| Compound | Space group | System | Functional | Remark | Result | expt. |
|---|---|---|---|---|---|---|
| AlPN₂ | P-4m2 | - | DFT-PBEsol | without LO-TO splitting | highest Γ-point phonon frequency 599 cm^-1 | - |
| Rb2MoCl4Br2 | I4/mmm | on the lattice of Cs2MoCl4Br2 | r2SCAN+SOC | - | largest local magnetic moment (spin contribution) 1.699 μB; largest single-atom μ_orb (magnitude) 0.018 μB | - |
| ScPtAs | F-43m | - | DFT-r2SCAN | without LO-TO splitting | highest Γ-point phonon frequency 245 cm^-1 | - |
| Mg2ZrRh4In | P4/mmm | - | DFT-PBEsol | - | G_VRH 75.51 GPa; Young's modulus (Voigt–Reuss–Hill average) 195.8 GPa; elastic stiffness c11 263.4 GPa; elastic stiffness c12 95.18 GPa; elastic stiffness c13 122.3 GPa; elastic stiffness c33 237.2 GPa | - |
| Mg₃ZnSTe₃ | R3m | - | TASK | - | theoretical lowest direct bandgap 3.028 eV | - |
| RuPSe | P2₁/c | at the lattice parameters of RuAsSe | DFT-HSE06 | - | theoretical energy gap 0.8 eV | - |
| zinc-blende InP | F-43m | - | DFT-HSE06 | - | theoretical energy gap 1.4 eV | band gap 1.35 eV (sphalerite, at Γ) |
| HgHfF6 | R-3 | - | DFT-PBEsol | doubtful | cell parameter a 5.865 Å; c 14.89 Å | - |
| Heusler NbCo2Al | Fm-3m | +1.6% biaxial strain in the (001) plane | BEEF-vdW | - | density of states within about 0.2 eV of the Fermi energy 0.272 states/eV per atom; average Fermi velocity 3.523 10⁵ m/s; electron spin polarization in an energy window around EF 94.78 %; largest local magnetic moment (spin contribution) 1.053 μB; strain energy per atom 5.635 meV/atom; mean biaxial stress (tension positive) 4.426 GPa | unstrained NbCo2Al (Fm-3m): ordered moment 0.67 μB (for Co) |
| CoNi₃F₄Br₄ | Cm | - | rVV10 | not the ground state | frequency of the highest optical mode at Γ in the computed cell 353.8 cm^-1; largest local magnetic moment (spin contribution) 2.522 μB; ΔE_mix vs. P21/m CoFBr and P21/m NiFBr 3.653 meV/atom | - |
| Ba2Se2S | P-1 | - | DFT-PBEsol | - | avg. NN distance (S) 2.581 Å | - |
| HgGaAlTe₂SSe | P1 | - | PBE0 | - | theoretical energy gap 2.3 eV | - |
| Na₂CaSbH | P4/mmm | - | rev-vdW-DF2 | - | mean atomic volume 21 A^3/atom | - |
| VNb₃CN₃ | P3m1 | - | DFT-PBEsol | - | lowest zone-center optical phonon frequency (negative if imaginary) 131.7 cm^-1; phonon-limited basal-plane resistivity at 300 K 19.57 μΩ·cm; c-axis resistivity due to electron-phonon scattering at 300 K 59.61 μΩ·cm; electron-phonon coupling constant λ 0.256; average distance an electron travels between collisions at 300 K 6.986 nm | - |
| Co₂LiSn | Fm-3m | - | DFT (LDA) | - | mean atomic volume 12 A^3/atom | - |
| In₅GaAs₃PSb₂ | P1 | -2.4% isotropic strain within the (010) plane | DFT-PBEsol | without LO-TO splitting | highest Γ-point phonon frequency 313 cm^-1 | - |